DFT results

BiSc₄Te₃ (P6̄m2, no. 187) was studied in r²SCAN+rVV10, where its modulus of rigidity equals 40 GPa and its modulus of elasticity in tension equals 99 GPa. ZnBe₃Se₄ (I4̄2m, no. 121) was studied in r2SCAN, where its modulus of rigidity equals 48 GPa and its modulus of elasticity in tension equals 119 GPa. Within r2SCAN, cubic Laves phase LaAl2 (Fd-3m) is found to have a modulus of rigidity of 48 GPa and a modulus of elasticity in tension of 118 GPa. Nb₄As₃ (Cmcm, no. 63) was studied in r²SCAN+rVV10, where its modulus of rigidity equals 87 GPa and its modulus of elasticity in tension equals 225 GPa. Within r²SCAN+U, Fe6GaTi5O18 (P1) is found to have a modulus of rigidity of 70 GPa and a modulus of elasticity in tension of 188 GPa. Within r2SCAN, CaPt₂Zn₄ (P4₂/mnm, no. 136) is found to have a modulus of rigidity of 29 GPa and a modulus of elasticity in tension of 79 GPa. ErSeI (Pmmn, no. 59) was studied in r²SCAN+rVV10, where its modulus of rigidity equals 17 GPa and its modulus of elasticity in tension equals 40 GPa. Within r²SCAN+U, La₃Mo₂O₁₀ (P1, no. 1) is found to have a modulus of rigidity of 48 GPa and a modulus of elasticity in tension of 124 GPa. La₂PtCu₃ (Fmmm, no. 69) was studied in r2SCAN, where its modulus of rigidity equals 14 GPa and its modulus of elasticity in tension equals 40 GPa. Within r2SCAN, ScCu₂ (I4/mmm, no. 139) is found to have a modulus of rigidity of 46 GPa and a modulus of elasticity in tension of 122 GPa. Ca₂TiSnO₆ (P2₁/c, no. 14) was studied in r2SCAN, where its modulus of rigidity equals 101 GPa and its modulus of elasticity in tension equals 254 GPa. Within r2SCAN, CaLaAlO₄ (I4mm, no. 107) is found to have a modulus of rigidity of 90 GPa and a modulus of elasticity in tension of 230 GPa. Within r2SCAN, KCu₄Se₃ (P4/mmm, no. 123) is found to have a modulus of rigidity of 16 GPa and a modulus of elasticity in tension of 44 GPa. Measurements on KCu4Se3 (P4/mmm) find a shear modulus of 13 GPa (polycrystal, from ultrasonic sound velocities). Within r2SCAN, Ca₄Co₃C₅ (P1̄, no. 2) is found to have a modulus of rigidity of 35 GPa and a modulus of elasticity in tension of 92 GPa. Within r2SCAN, Y₂IrO₆ (P2₁/c, no. 14) is found to have a modulus of rigidity of 40 GPa and a modulus of elasticity in tension of 100 GPa. Within r²SCAN+U, Cr₃(P₂O₇)₂ (P1̄, no. 2) is found to have a modulus of rigidity of 63 GPa and a modulus of elasticity in tension of 154 GPa. Within r2SCAN, LuMnGe₂ (Cmmm, no. 65) is found to have a modulus of rigidity of 65 GPa and a modulus of elasticity in tension of 154 GPa. Within PBEsol, TaMoN (P4/nmm, no. 129) is found to have a modulus of rigidity of 185 GPa and a modulus of elasticity in tension of 466 GPa. Within r2SCAN, Ba7Ti2Nb4O21 (R-3m) is found to have a modulus of rigidity of 60 GPa and a modulus of elasticity in tension of 156 GPa. Within r²SCAN+rVV10, AgGaTeSe (I212121) is found to have a modulus of rigidity of 16 GPa and a modulus of elasticity in tension of 43 GPa. BaW₂O₆ (C2/m, no. 12) was studied in r²SCAN+U, where its modulus of rigidity equals 32 GPa and its modulus of elasticity in tension equals 87 GPa. Within r²SCAN+D4, Ga₂Se₅ (C2/m, no. 12) is found to have a modulus of rigidity of 15 GPa and a modulus of elasticity in tension of 36 GPa. Within r2SCAN, Nb₉Mo₇ (Pm3̄m, no. 221) is found to have a modulus of rigidity of 70 GPa and a modulus of elasticity in tension of 189 GPa. Within r²SCAN+rVV10, Te₂BrCl (C2/m, no. 12) is found to have a modulus of rigidity of 9 GPa and a modulus of elasticity in tension of 24 GPa. LiBa₂Sn₆ (Cmmm, no. 65) was studied in r2SCAN, where its modulus of rigidity equals 16 GPa and its modulus of elasticity in tension equals 42 GPa. W₃P (I4̄2m, no. 121) was studied in r2SCAN, where its modulus of rigidity equals 115 GPa and its modulus of elasticity in tension equals 308 GPa. La5Sn4 (Cmce) was studied in r2SCAN, where its modulus of rigidity equals 19 GPa and its modulus of elasticity in tension equals 50 GPa. Ba₅Bi₃O (I4/mcm, no. 140) was studied in r²SCAN+rVV10, where its modulus of rigidity equals 20 GPa and its modulus of elasticity in tension equals 49 GPa. CaTi₂O₅ (Cmcm, no. 63) was studied in r2SCAN, where its modulus of rigidity equals 67 GPa and its modulus of elasticity in tension equals 178 GPa. Within PBEsol, Sc₃Ge₄ (Cmcm, no. 63) is found to have a modulus of rigidity of 58 GPa and a modulus of elasticity in tension of 144 GPa. Within r2SCAN, Mg2Cd5In5 (C2/m) is found to have a modulus of rigidity of 7 GPa and a modulus of elasticity in tension of 19 GPa. Within r2SCAN, Mg₇Si₈O₂₂(O₂) (C2/m, no. 12) is found to have a modulus of rigidity of 49 GPa and a modulus of elasticity in tension of 125 GPa.